Calculated properties

1. Al3RhCo2 [P4/mmm, #123]: DFT-PBEsol energy of formation -0.76 eV/atom
2. Zn3PbSTe3 [R3m, #160], in the HgZn3STe3 lattice: DFT-r2SCAN calculated smallest direct gap 1.031 eV
3. CrV3Zr4Ge4 [C2/m, #12]: SevenNet-0 (machine-learned potential) volume 16.9 Å³/atom
4. LaScSi2 [Amm2, #38]: HSE12 lowest optical phonon at the zone centre (negative if imaginary) 162.2 cm⁻¹
5. SrCaAlTaO6 [F-43m]: DFT-PBEsol (remark: doubtful) hole mass (harmonic mean over directions) 1.125 m_e
6. InY2O [R-3m, #166]: DFT-PBEsol resistivity times mean free path, ρλ (mean over directions) 19.38 10⁻¹⁶ Ω m², resistivity times mean free path, ρλ (in the basal plane) 15.27 10⁻¹⁶ Ω m², resistivity times mean free path, ρλ (along c) 41.96 10⁻¹⁶ Ω m², Poisson's ratio (Hill average) 0.248, longitudinal speed of sound in a polycrystal 5.092 km/s, transverse speed of sound in a polycrystal 2.949 km/s
7. AlB2-type CaSi2 [P6/mmm, #191], pressure: 5 GPa: MACE-MPA-0 (machine-learned potential) volume 19.0 Å³/atom; vs experimental value: CaSi2 (P-3m1) at ambient pressure: volume = 22.25 Å³/atom (diffraction)
8. NiGeF6 [R-3, #148]: DFT-HSE06 mean electron mass 2.04 m_e
9. Zn2PdNb [P4/mmm, #123]: rVV10 (remark: doubtful: it relaxed to a cell whose proportions differ from the given one's by over 8%) energy of formation -0.25 eV/atom
10. SrPb3S4 [Pm-3m]: MVS hole mass (harmonic mean over directions) 0.126 m_e
11. Na2ScInI4Br2 [P-1]: DFT-PBEsol energy of formation -1.34 eV/atom
12. tetragonal TiSrO3: DFT-HSE06 energy of formation -3.28 eV/atom; vs experimental value: TiSrO3 (Pm-3m): formation enthalpy = -1672.4 kJ/mol, or -3.4666 eV/atom (298 K)
13. K2H2S [I4/mmm, #139]: DSH calculated smallest direct gap 6.219 eV
14. ZrTi2B6 [R-3m], on the lattice of Ti2GaB6: DFT-r2SCAN mean distance to the nearest neighbour 1.950 Å, mean distance from the Zr site to its 12 nearest neighbours 2.415 Å
15. PtBaSb2 [P2/m, #10]: HISS+SOC density of states within about 0.2 eV of the Fermi level 0.107 states/eV per atom
16. Ru4NbTi3 [P4/mmm, #123]: r2SCAN+SOC density of states within about 0.2 eV of the Fermi level 0.431 states/eV per atom
17. MoScN3 [Cmcm, #63]: PBEsol+SOC calculated smallest direct gap 0.456 eV
18. V3NbTi2N6 [R3, #146]: DFT-r2SCAN (remark: doubtful: differences from other cells or methods may come from unequal k-meshes, smearings or other settings) resistivity from phonons at 300 K (in the basal plane) 58.97 μΩ cm, resistivity from phonons at 300 K (along c) 63.98 μΩ cm, electron-phonon coupling constant λ 0.516, electrons' mean free path at 300 K 2.500 nm
19. InCaSiH [P3m1, #156]: DFT-HSE06 volume 19.9 Å³/atom
20. ZrS2 [R-3m, #166], biaxially strained by +1% in the (0001) plane: DFT-r2SCAN calculated band gap 1.28 eV; vs experimental value: unstrained ZrS2 (phase not stated): band gap = 1.68 eV (single crystal, 298 K, indirect, E perpendicular to c, optical transmission)
21. Ga5N3As2 [R3m, #160], pressure: 7.5 GPa: DFT-HSE06 calculated band gap 0.00 eV
22. PdAs2 [C2/c, #15]: DFT (LDA) elastic Debye temperature 308.3 K
23. Co2PdPtNi8 [C2/m]: EAM (force field) transverse speed of sound in a polycrystal 2.554 km/s, elastic Debye temperature 378.4 K
24. In2Pd [I4/mcm, #140], +1.6% biaxial strain parallel to (100), zero out-of-plane strain: optB88-vdW (remark: doubtful) density of states within about 0.2 eV of the Fermi level 0.387 states/eV per atom